Melting point: calculated and measured

CsCl-type IrAl. Calculations give 2618 K with DFT-r2SCAN. Experiment gives 2393 K (phase-diagram study by thermal analysis).

TiRh3 (Pm-3m). Calculations give 2062 K with DFT-PBEsol. Experiment gives 1750 °C, or 2023 K (Cu3Au type, incongruent, peritectic) and 1800 °C, or 2073 K (L1_2, congruent).

B33 ZrNi. Calculations give 1499 K with DFT-PBEsol and 1529 K with DFT-r2SCAN. Measurements give 1513 K (solidus and liquidus determinations) and 1533 K (B33 (CrB type)).

YCu (Pm-3m). Calculations give 1217 K with DFT-PBEsol. In the lab it is 1208 K and 1220 K (B2).